When TaTiGe2Si2 (space group C2) is calculated with PBEsol+DMFT, the largest paramagnetic-state d-shell local moment at long times is 0.080 μB, the largest unscreened (instantaneous) d-shell local moment is 1.628 μB and the ratio of the quasiparticle effective mass to the band mass is 1.051.

When Al<sub>4</sub>In<sub>2</sub>Ag<sub>5</sub>LiSe<sub>12</sub> (space group #82) is calculated with DFT-PBEsol, the E<sub>form</sub> is -0.59 eV per atom.

We ran r²SCAN+rVV10 on NiRuMoW (space group #2) and found that its electronic density of states near the Fermi level (within about 0.4 eV) is 0.589 states/eV per atom.

We ran HSE12s on delafossite PdCoO2 (space group R-3m) (+1.5% uniaxial strain along [0001]) and found that its calculated bandgap energy is 0.00 eV. When unstrained PdCoO2 (delafossite, R-3m) is measured, the band gap is 0 eV (metallic, no gap).

When LiCuS (space group P63/mmc) is calculated with WC, the E<sub>form</sub> is -0.73 eV per atom.

We ran optB88-vdW on fluorite-type HgF<sub>2</sub> and found that its E<sub>form</sub> is -1.76 eV per atom. In the lab, HgF2 (Fm-3m) shows a formation enthalpy of -422.6 kJ/mol (cubic, 298 K).

When Na<sub>2</sub>MgSiSe<sub>4</sub> (space group #121) is calculated with PET-OMAD-S (machine-learned potential) (remark: without LO-TO splitting), the ω<sub>max</sub>(Γ) is 433 1/cm.

We ran LDA (VWN) on NiHf<sub>6</sub>Ge<sub>2</sub> (space group #189) and found that its electronic density of states near the Fermi level (within about 0.2 eV) is 0.969 states/eV per atom.

We ran SOGGA on BaLaTe2 (space group R-3m) (+2% biaxial strain in the (0001) plane) and found that its volume is 36.5 Å³ per atom.

When TaVIr2O8 (space group Immm) (-1% biaxial strain in the (001) plane) is calculated with AM05, the total magnetic moment per atom is 0.07 μ_B/atom.

We ran DFT-HSE06 on Cu<sub>2</sub>SiS<sub>3</sub> (space group #36) (+2% axial strain along [100] at fixed cross-section) and found that its calculated bandgap energy is 2.54 eV. Experimentally, unstrained Cu2SiS3 (phase not stated) has a band gap of 2.56 eV.

When Al3GaS3Se3 (space group R3) is calculated with HSE12s, the calculated bandgap energy is 2.10 eV.

When PbZrO<sub>4</sub> (space group #119) is calculated with DD-RSH-CAM, the calculated direct gap E<sub>g</sub>,dir is 4.323 eV.

We ran r²SCAN+D3(BJ) on β-TeO<sub>3</sub> and found that its lowest optical-branch frequency at the BZ center (negative for an imaginary mode) is 228.1 1/cm, its average ε<sub>∞</sub> is 4.515 and its static refractive index n(0) averaged over directions is 2.125.

When Ir<sub>3</sub>Fe (space group #166) is calculated with DFT-PBEsol, the calculated bandgap energy is 0.00 eV.

We ran rVV10 on LuHI (space group R-3m) and found that its B<sub>0</sub> is 35 GPa.

We ran DFT-PBEsol on RhRu (space group #141) and found that its ρλ perpendicular to the c-axis is 3.847 10⁻¹⁶ Ω m² and its ρλ product along [001] is 4.433 10⁻¹⁶ Ω m².

We ran AM05 on Zn<sub>3</sub>Ti<sub>2</sub>Hf (space group #164) (remark: doubtful: it includes the strain energy of another functional's geometry) and found that its E<sub>form</sub> is -0.20 eV per atom.

When Zn<sub>2</sub>PN<sub>3</sub> (space group #36) is calculated with DFT-HSE06, the calculated bandgap energy is 4.19 eV. As measured, it has a band gap of 3.8 eV (powder, 295 K, diffuse reflectance).

When SnI2 (space group P3m1) (+2.25% shear strain between [0001] and [1-100]) is calculated with r²SCAN+rVV10, the lowest optical-branch frequency at the BZ center (negative for an imaginary mode) is 12.98 1/cm.

We ran BEEF-vdW on AlPdSrSi<sub>2</sub> (space group #119) and found that its electronic density of states near the Fermi level (within about 0.2 eV) is 0.247 states/eV per atom.

When InIr<sub>2</sub>Ge (space group #123) is calculated with DFT-PBEsol, the electronic density of states near the Fermi level (within about 0.2 eV) is 0.265 states/eV per atom, the ⟨v<sub>F</sub>⟩ is 7.678 10⁵ m/s, the Hill-averaged shear modulus G<sub>H</sub> is 53.52 GPa, the VRH Young's modulus is 148.1 GPa, the elastic stiffness c11 is 370.7 GPa and the elastic stiffness c12 is 113.4 GPa.

When Cs<sub>2</sub>B<sub>2</sub>ZrO<sub>6</sub> (space group #166) is calculated with DFT-HSE06, the volume is 16.7 Å³ per atom.

We ran DFT-r2SCAN on FeNiCo (space group #44) and found that its crystal density is 8.689 g/cm3, its mean NN distance is 2.459 angstrom, its lattice parameter a is 2.459 angstrom, its b is 3.571 angstrom, its lattice parameter c is 7.550 angstrom and its Fe-site bond length averaged over the 12 nearest neighbours is 2.503 angstrom.